revTPSS predicts that BeGeAs2 (space group R3m) (keeping the BeSnAs2 lattice) has a calculated electronic band gap of 0.0 eV.

PBEsol gives Zn3As2S2Cl8 (space group C2/m) a calculated electronic band gap of 2.4 eV.

TPSS gives PtPdSi2 (space group Pmn2_1) (-1% (001) biaxial strain) a calculated electronic band gap of 0.0 eV.

GW (G0W0 from PBEsol) gives ordered Sn0.5Si0.5O2 (space group Cmmm) (-2% (001) biaxial strain) a calculated electronic band gap of 4.6 eV.

HSE06@PBE predicts that a sheet of Ga2SeS (+3% biaxial strain in its plane) has a calculated electronic band gap of 2.5 eV.

LDA gives ordered Cd0.8Hg0.2Se (space group I-4m2) (+3% biaxial strain in (100), no Poisson relaxation) a calculated electronic band gap of 0.0 eV.

PBE predicts that wurtzite GaP (space group P63mc) has a calculated electronic band gap of 1.3 eV. Experiment gives GaP (P63mc) a band gap of 2.19 eV (nanostructure, film, 10 K, photoluminescence excitation).

rSCAN predicts that ReMoWSe9 (space group P3m1) has a calculated electronic band gap of 0.0 eV.

GW (G0W0 from PBE) predicts that wurtzite aluminum arsenide has a calculated electronic band gap of 2.3 eV. Measurements on AlAs (F-43m) find a band gap of 2.16 eV (298 K).

HSE06@PBE predicts that CaCdBr4 (space group P2/m) has a calculated electronic band gap of 4.1 eV.

GW (G0W0 from PBE) gives rutile TiO2 (space group P42/mnm) (+2.25% biaxial strain in the (001) plane, other dimensions held) a calculated electronic band gap of 3.0 eV. When unstrained TiO2 (rutile, P42/mnm) is measured, the band gap is 3.1 eV (nominal reported gap).

PBEsol gives Y3Ir2Ga2Sb2 (space group C2/m) a calculated electronic band gap of 0.0 eV.

PBE0@PBE predicts that BeHgS2 (space group R3m) has a calculated electronic band gap of 2.5 eV.

HSEsol predicts that Na4TiP2O9 (space group Cmme) (+1% strain applied along the [001] axis) has a calculated electronic band gap of 4.5 eV.

PBEsol gives MnSnTa2O8 (space group C2/m) (collinear AFM, moments changing sign from one (110) plane to the next) a calculated electronic band gap of 0.9 eV.

PBEsol predicts that ordered Ge0.25Si0.75 (space group Pmn2_1) has a calculated electronic band gap of 0.4 eV.

revTPSS predicts that YRu3Si2 (space group P6/mmm) (-0.5% (11-20) biaxial strain) has a calculated electronic band gap of 0.0 eV.

HSE06@PBE gives wurtzite ZnSe (space group P63mc) (+3% biaxial strain in the (0001) plane) a calculated electronic band gap of 2.2 eV. Experiment gives unstrained ZnSe (wurtzite, P63mc) a band gap of 2.8 eV (300 K, direct).

PBE predicts that Ru5Pt3Ag2 (space group Cmmm) has a calculated electronic band gap of 0.0 eV.

vdW-DF predicts that TiNbCN (space group R3m) (keeping the CrNbCN lattice) has a calculated electronic band gap of 0.0 eV.

HSE06 predicts that ScNbAs2 (space group P-6m2) (at 2.5 GPa) has a calculated electronic band gap of 0.0 eV.

r2SCAN gives Ru5Pt3 (space group P-6m2) (+1% (0001) biaxial strain) a calculated electronic band gap of 0.0 eV.

r2SCAN predicts that cubic perovskite PbSnO3 (space group Pm-3m) has a calculated electronic band gap of 2.2 eV. In the lab, PbSnO3 (Fd-3m) shows a band gap of 2.8 eV (powder, UV-vis diffuse reflectance).

PBEsol predicts that Mg2InGa3O8 (space group R-3m) has a calculated electronic band gap of 2.6 eV.